[DD-r2SCANH] Ag2HgI4 (P-42m): calculated widest gap near the Fermi level = 2.799 eV, calculated gap between filled and empty levels = 2.799 eV; vs lab value: Ag2HgI4 (I-4): band gap = 2.45 eV (nanostructure, diffuse reflectance)